Formula & Symmetry & System & Functional & Remark & Result & expt. \\
\hline
LiYbAu$_2$P$_2$ & No. 164 & - & DFT (LDA) & doubtful: differences from other cells or methods may come from unequal k-meshes, smearings or other settings & ΔH$_f$ -0.8 eV atom⁻¹ & - \\
Zr$_5$As$_4$ & No. 193 & - & DFT (r2SCAN) & - & theoretical density 7.390 g/cm³; average nearest-neighbour interatomic distance 2.745 Å; cell parameter a 8.284 Å; c lattice constant 5.716 Å; average distance from the As site to its first coordination shell 2.876 Å & - \\
SrMg$_2$Nb$_2$O$_8$ & No. 160 & - & DFT-PBEsol & - & CBM effective mass 0.53 m_0 & - \\
Ge2N2O & Imm2 & - & DFT-PBEsol & - & V/N 14 Å^3/atom & Ge2N2O (Cmc21): volume = 13.68 Å³/atom (diffraction) \\
LuIrAl & P-62m & -3.6% biaxial strain in the (0001) plane, other dimensions held & PET-OMAD-S (machine-learned potential) & without LO-TO splitting & highest-frequency Γ mode without LO–TO splitting 412 cm^-1 & - \\
NbCoNiAl & No. 215 & - & DFT (r2SCAN) & - & computed energy gap 0.0 eV & - \\
Mn3IrRhTe8 & Cm & at 4 GPa & DFT (r2SCAN) & doubtful: it relaxed to a cell whose proportions differ from the given one's by over 8% & magnetic moment per atom 0.9 μB per atom & - \\
α-stannous selenide & - & +2.25% shear strain between [010] and [001] & r2SCANh & - & computed minimum direct band gap 1.552 eV & unstrained SnSe (orthorhombic layered Pmcn, Pnma): smallest direct gap = 1.05 eV (300 K, polarised white-light reflection/transmission) \\